DFT results

We ran DFT-HSE06 on Ga-site Ca in Ga2S2Te [I4_1md, no. 109] (25% Ca-doped) and found that its calculated widest band gap in the vicinity of the Fermi level is 1.228 eV, its calculated gap between the highest occupied and lowest unoccupied levels is 1.089 eV, its cell spin magnetic moment is 1 μB and its maximum spin magnetic moment on a single atom is 0.383 μB.
When a neutral native Cu interstitial in SrCuCrS3 [P2_1/m, no. 11] (supercell size: 24 atoms) is calculated with LC-ωPBE (remark: doubtful), the calculated widest band gap in the vicinity of the Fermi level is 3.685 eV.
When O-site C (4-fold site) in orthorhombic perovskite YGaO3 (substituted fraction x = 1/24) is calculated with HSEsol, the calculated widest band gap in the vicinity of the Fermi level is 2.416 eV, the calculated gap between the highest occupied and lowest unoccupied levels is 2.416 eV and the cell spin magnetic moment is 2 μB.
When TiGe3O8 [P2/m, no. 10] is calculated with r2SCANh, the calculated widest band gap in the vicinity of the Fermi level is 2.859 eV and the calculated gap between the highest occupied and lowest unoccupied levels is 2.859 eV.
We ran CAM-B3LYP on VSn3S6Se2 [Cm, no. 8] (remark: doubtful) and found that its calculated widest band gap in the vicinity of the Fermi level is 3.448 eV and its calculated gap between the highest occupied and lowest unoccupied levels is 3.448 eV.
When O-site P (site 1 of 4) in CaGa4O7 [C2/c, no. 15] (substituted fraction x = 1/14) is calculated with r2SCAN+D3(BJ)-ATM (remark: doubtful: the k-mesh, or the interpolation on it, may be too coarse), the calculated widest band gap in the vicinity of the Fermi level is 0.391 eV.
When Sr3SiO [Pnma] is calculated with CAM-B3LYP, the calculated widest band gap in the vicinity of the Fermi level is 3.556 eV and the calculated gap between the highest occupied and lowest unoccupied levels is 3.556 eV. When it is measured, the band gap is 0.84 eV (powder, diffuse reflectance).
We ran DFT-HSE06 on Tl2Pb2Se3 [P-1] and found that its calculated widest band gap in the vicinity of the Fermi level is 0.575 eV and its calculated gap between the highest occupied and lowest unoccupied levels is 0.575 eV.
We ran DFT-HSE06 on S-site P (site 2 of 3) in ordered Sn0.5Ge0.5S0.375Se0.625 [Pm, no. 6] (substituted fraction x = 1/6) and found that its calculated widest band gap in the vicinity of the Fermi level is 0.919 eV and its calculated gap between the highest occupied and lowest unoccupied levels is 0.000 eV.
We ran r2SCAN+rVV10 on Pb2SnBr6 [R-3m, no. 166] and found that its calculated widest band gap in the vicinity of the Fermi level is 2.276 eV and its calculated gap between the highest occupied and lowest unoccupied levels is 2.276 eV.
We ran DFT-r2SCAN on Pb substituting for Sn in MgCu2SnTe4 [I-42m] (1 in 4) and found that its calculated widest band gap in the vicinity of the Fermi level is 0.452 eV and its calculated gap between the highest occupied and lowest unoccupied levels is 0.000 eV.
When Se substituting for O (4-fold site) in Ba4Ta2O9 [P63/m] (1 in 18) is calculated with vdW-DF2, the calculated widest band gap in the vicinity of the Fermi level is 3.107 eV and the calculated gap between the highest occupied and lowest unoccupied levels is 3.107 eV.
We ran TM on a neutral Sc monovacancy in MgScAlO4 [Imma, no. 74] (supercell size: 28 atoms) and found that its calculated widest band gap in the vicinity of the Fermi level is 3.115 eV and its calculated gap between the highest occupied and lowest unoccupied levels is 0.000 eV.
We ran DFT-HSE06 on MgCd4ZnTe6 [P3m1] and found that its calculated widest band gap in the vicinity of the Fermi level is 1.719 eV and its calculated gap between the highest occupied and lowest unoccupied levels is 1.719 eV.
When ordered Ga0.4Al0.6N [R3m, no. 160] is calculated with CAM-B3LYP, the calculated widest band gap in the vicinity of the Fermi level is 7.382 eV and the calculated gap between the highest occupied and lowest unoccupied levels is 7.382 eV. When Ga0.4Al0.6N (alloy, P63mc) is measured, the band gap is 5.0 eV (film, 10 K, band-edge photoluminescence peak).
When Nb-site Ge in cation-ordered rock-salt Li3NbO4 (substituted fraction x = 1/4) is calculated with DFT-PBEsol, the calculated widest band gap in the vicinity of the Fermi level is 3.775 eV and the calculated gap between the highest occupied and lowest unoccupied levels is 0.000 eV.